Calculated properties

ordered Sn0.5Si0.5O2 (P2_1), at p = 3 GPa | HSE06@PBE | calculated electronic band gap: 4.08 eV
GeO8SiW2 (C2/m) | WC | calculated electronic band gap: 0.00 eV
CdGe2O6Zn (R3) | GW (G₀W₀@PBE) | calculated electronic band gap: 3.56 eV
GaAl3N4 (P-43m) | SCAN | calculated electronic band gap: 4.04 eV [expt.: Al0.75Ga0.25N (alloy, wurtzite, P63mc): band gap = 5.25 eV (film, 300 K, deep-UV photoluminescence)]
GeS4Sb2, free-standing 2D crystal | SCAN | calculated electronic band gap: 0.27 eV
Sn2GeSi5 (Cmm2) | HSE06 hybrid DFT | calculated electronic band gap: 0.70 eV
cubic rubidium lead tribromide (Pm-3m), in the CsPbBr3 lattice | GW (G₀W₀@PBE) | calculated electronic band gap: 2.48 eV
CoPd2Si6 (Immm), at 2.5 GPa | LAK | calculated electronic band gap: 0.00 eV
cubic strontium stannate | GGA-PBEsol | calculated electronic band gap: 0.85 eV [expt.: SrSnO3 (orthorhombic, Pnma): optical gap = 3.88 eV (powder, UV-Vis reflectance)]
CuPt-ordered InAs0.5Sb0.5 | HSE03 | calculated electronic band gap: 0.00 eV [expt.: InAs0.5Sb0.5 (alloy, zinc blende, F-43m): band gap = 0.11 eV (film, 5 K, magneto-infrared transmission)]
As2PbS2Te2 (R-3m) | HSE06 hybrid DFT | calculated electronic band gap: 0.74 eV
MoNbSe4 (P-6m2), at p = 6 GPa | GGA-PBEsol | calculated electronic band gap: 0.00 eV